[DFT (PBE)] Sr3SeCl4 (P2_1/m, no. 11): calculated density = 3.28 g/cm³, energy above the lowest-energy combination of other phases = 30 meV atom⁻¹, cohesive energy per atom = 4.04 eV atom⁻¹
[r2SCAN meta-GGA] monoclinic Sr2MnMoO6: E_f = -2.68 eV atom⁻¹
[DFT (PBE)] ZnMn2O4F2 (P4_2/mnm, no. 136): calculated band-gap energy = 0.57 eV
[DFT (PBE)] CuPO3 (R32, no. 155): calculated band-gap energy = 2.89 eV
[PBE+U] CrRuO4 (P2/c, no. 13): mean atomic volume = 10.4 Å^3/atom
[r²SCAN+rVV10] SrCd2As2 (P-3m1, no. 164): calculated band-gap energy = 0.69 eV
[r²SCAN+rVV10] RbAg5Se3 (P4/nbm, no. 125): mean atomic volume = 22.2 Å^3/atom; vs experiment: volume 22.83 Å³/atom (diffraction)
[r²SCAN+rVV10] V2MoO8 (Cmm2, no. 35): E_f = -2.31 eV atom⁻¹
[the learned potential PET-OMat, at its own relaxed structure and not DFT's] Tb2Ir2CuBe (C2/m): MLIP-relaxed volume = 16.75 Å^3/atom, MLIP formation energy (MLIP-relaxed structures) = -0.594 eV atom⁻¹, ML-potential decomposition energy (negative if stable, all structures relaxed with the same potential) = 43 meV atom⁻¹
[r²SCAN+rVV10] RbCr2SbTe2 (P-6m2): calculated density = 5.71 g/cm³, energy above the lowest-energy combination of other phases = 14 meV atom⁻¹, cohesive energy per atom = 3.25 eV atom⁻¹, D(E_F) = 0.18 per eV per atom
[r²SCAN+rVV10] Ni7Te3 (I4/mmm) (remark: the magnetic order is undecided): maximum atomic magnetic moment μ_max = 0.45 Bohr magnetons, μ_0M_s = 0.19 T, Fermi-level spin polarization magnitude = 33 %, FM stabilisation energy against the most favourable competing order = 1 meV per magnetic atom
[r²SCAN+U] FeVO3 (P-1, no. 2): mean atomic volume = 11.1 Å^3/atom
[r²SCAN+rVV10] Li3WO3F3 (Cm, no. 8): B_0 = 87 GPa
[HSEsol] CdZnSiTe4 (I-4, no. 82): E_f = -0.35 eV atom⁻¹
[r²SCAN+U] MnO2 (P4_2/m, no. 84): E_f = -1.81 eV atom⁻¹; vs experiment: MnO2 (phase not stated): formation enthalpy -1.796 eV/atom (298 K)
[HSE06 hybrid DFT] CsHgOF (P2_1/m, no. 11): magnetization M = 0.00 μB/atom
[r²SCAN+rVV10] KMgInSb2 (Pmc21): magnetization M = 0.00 μB/atom
[r2SCAN meta-GGA] TiMn2Ni3Sb3 (Imm2): E_f = -0.48 eV atom⁻¹
[r²SCAN+U] Cr3VO8 (Immm, no. 71): mean atomic volume = 9.6 Å^3/atom
[r2SCAN meta-GGA] URhC2 (Pmmn, no. 59): maximum atomic magnetic moment μ_max = 1.35 Bohr magnetons, μ_0M_s = 0.00 T, Fermi-level spin polarization magnitude = 0.0 %, FM stabilisation energy against the most favourable competing order = -16 meV per magnetic atom
[r2SCAN meta-GGA] Cs2KAlF6 (P-1, no. 2): E_f = -3.42 eV atom⁻¹
[DFT (PBE)] Y2ScIn3 (P4/mmm, no. 123): magnetization M = 0.00 μB/atom
[r²SCAN+U+rVV10] VF4 (Fdd2, no. 43): calculated density = 3.54 g/cm³, energy above the lowest-energy combination of other phases = 40 meV atom⁻¹; vs experiment: VF4 (hexagonal): density 3150 kg/m³
[r2SCAN meta-GGA] Mn5Sb2O12 (I4_1/acd, no. 142): mean atomic volume = 11.4 Å^3/atom
[HSE06 hybrid DFT] LaTaO4 (Cmc2_1, no. 36): calculated smallest direct band-gap energy E_g,dir = 5.03 eV
[r2SCAN meta-GGA] Re6Co16Si7 (Fm-3m, no. 225): calculated density = 11.33 g/cm³, cohesive energy per atom = 5.45 eV atom⁻¹, D(E_F) = 1.103 per eV per atom
[an optimally tuned hybrid (PBE-based, with a spin-orbit correction)] BeIF (P2_1/c, no. 14): calculated E_g,dir − E_g,fund (OT hybrid functional) = 0.00 eV
[HSE06 hybrid DFT] K2UO4 (I4/mmm, no. 139): calculated band-gap energy = 3.92 eV
[DFT (PBE)] TbPd2Si2 (I4/mmm, no. 139) (remark: 4f moments left out): magnetization M = 0.00 μB/atom
[r2SCAN meta-GGA] LuZnAl (P6_3mc, no. 186): B_0 = 82 GPa
[r2SCAN meta-GGA] Ca(N3)2 (Fddd, no. 70): E_f = -0.20 eV atom⁻¹; vs experiment: formation enthalpy 3.5 kcal/mol, or 0.0217 eV/atom (298 K)
[r²SCAN+U] Cs2Mn2V2O9 (R-3m, no. 166): maximum atomic magnetic moment μ_max = 3.08 Bohr magnetons, μ_0M_s = 0.00 T, FM stabilisation energy against the most favourable competing order = -88 meV per magnetic atom